Calculated properties

| Crystal | Symmetry | Method | Result | lab value |
|---|---|---|---|---|
| CrFeCoSi | F-43m | GGA-PBEsol | density of states N(E) averaged over approximately E_F ± 0.2 eV 1.061 states/eV per atom; ⟨v_F⟩ 1.585 10⁵ m/s; spin polarization P close to the Fermi level 6.52 %; largest single-site spin moment (m_max) 2.172 Bohr magnetons | - |
| rutile GeO2 | P42/mnm | HSE | average volume per atom 9.3 Å^3/atom | volume 9.20 Å³/atom (diffraction) |
| Co3Zn | P-6m2 | r²SCAN | frequency of the lowest Γ-point optical mode (negative values denote imaginary frequencies) 84.93 cm⁻¹ | - |
| VPtAl2 | P4/mmm | HSE | calculated band gap E_g 0.00 eV | - |